Calculated properties

| Crystal | Space group | System | measured | Method | Remark | Result |
|---|---|---|---|---|---|---|
| LiCuCl₂ | R-3m, rhombohedral | - | - | PW91 | - | volume 17.1 Å³ per atom |
| CdI2-type HfS₂ | - | - | bulk modulus 31.9 GPa | DFT (LDA) | - | bulk modulus 45 GPa |
| TaSi | Cmmm, orthorhombic | - | - | DFT (PBEsol) | - | density of states within about 0.2 eV of the Fermi level 0.398 states/eV per atom; mean Fermi velocity 8.446 10⁵ m/s |
| MgZnGe₂O₆ | R3, rhombohedral | (0001) in-plane biaxial strain of +2% | - | DFT (PBEsol) | - | lattice constant a 5.069 Å; lattice constant c 13.65 Å; density 5.426 g/cm³; mean distance to the nearest neighbour 1.924 Å; shortest distance from Zn to its first shell of neighbours 2.006 Å; longest distance from Zn to its first shell of neighbours 2.006 Å |
| GaScB2N4 | Cm | on the lattice of GaAlB2N4 | - | DFT (PBEsol) | - | mean distance to the nearest neighbour 1.646 Å; mean distance from the Sc site to its 4 nearest neighbours 1.938 Å |
| TiNb₂N₃ | C2/m, monoclinic | - | - | DFT (PBE) | - | volume 10.4 Å³ per atom |
| alpha-MoB₂ | P6/mmm, hexagonal | - | - | rVV10 | doubtful: it includes the strain energy of another functional's geometry | energy relative to the P63/mmc structure 154.0 meV/atom |
| Sc₅Ga₂N₇ | C2/m, monoclinic | - | - | DFT (PBEsol) | - | volume 10.8 Å³ per atom |
| Al₃B₅N₈ | P3m1, trigonal | - | - | DFT (LDA) | doubtful: it includes the strain energy of another functional's geometry | formation energy -0.84 eV per atom |
| low clinoenstatite MgSiO₃ | - | [010], [001] shear strain component = +2.25% | - | DFT (PBE) | - | mean distance to the nearest neighbour 1.709 Å; shortest distance from Mg to its first shell of neighbours 2.000 Å; longest distance from Mg to its first shell of neighbours 2.557 Å |
| AgNiBiBr | R3m, rhombohedral | external pressure of 4.5 GPa | - | RPBE | - | theoretical band gap 0.00 eV |
| Ag5InSbO6 | P312 | - | - | LAK | - | density of states within about 0.4 eV of the Fermi level 0.137 states/eV per atom |
| SnZn2Se3 | Immm | - | - | DFT (PBEsol) | - | density of states within about 0.2 eV of the Fermi level 0.231 states/eV per atom |
| Zr₃Al₃C₅ | P6₃/mmc, hexagonal | external pressure of 4.5 GPa | Zr3Al3C5 (P63/mmc) at ambient pressure: a = 3.347, c = 27.642 Å (powder, X-ray diffraction), density 5.02 g/cm³ (ceramic) | DFT (r2SCAN) | - | lattice constant a 3.326 Å; lattice constant c 27.41 Å; density 5.243 g/cm³; mean distance to the nearest neighbour 2.128 Å; shortest distance from Zr to its first shell of neighbours 2.291 Å; longest distance from Zr to its first shell of neighbours 2.475 Å |
| cubic BaZrO3 | Pm-3m | - | - | DFT (PBE) | - | lowest optical phonon at the zone centre (negative if imaginary) 95.49 cm⁻¹ |
| Ti | I4/mmm, tetragonal | - | - | PW91 | - | density of states within about 0.4 eV of the Fermi level 1.907 states/eV per atom |
| L10 CuNi | P4/mmm | +1% uniaxial strain along [100] | - | DFT (PBE) | - | theoretical band gap 0.00 eV |
| Sr₂RuNbO₆ | P4/mmm, tetragonal | - | - | DFT (r2SCAN) | doubtful: it includes the strain energy of another functional's geometry | formation energy -2.72 eV per atom |
| TiWNS | P-6m2, hexagonal | - | - | LAK | - | density of states within about 0.2 eV of the Fermi level 0.532 states/eV per atom |
| Sc₃AlN₄ | Cmmm, orthorhombic | uniaxial strain ∥ [001]: +1% | - | DFT (r2SCAN) | - | lowest optical phonon at the zone centre (negative if imaginary) 177.5 cm⁻¹ |
| ReGe₂ | C2/m, monoclinic | - | - | optB86b-vdW | - | volume 16.4 Å³ per atom |
| YNbCS | R3m | at 1.5 GPa | - | DFT (PBEsol) | - | volume 15.2 Å³ per atom |
| SnSi₅C₆ | P3m1, trigonal | (0001) in-plane biaxial strain of -0.8% | - | PBE+D3 | - | volume 11.1 Å³ per atom |
| Sr₂MgB₂S₆ | C2/m, monoclinic | - | - | SevenNet-l3i5 (machine-learned potential) | - | volume 21.4 Å³ per atom |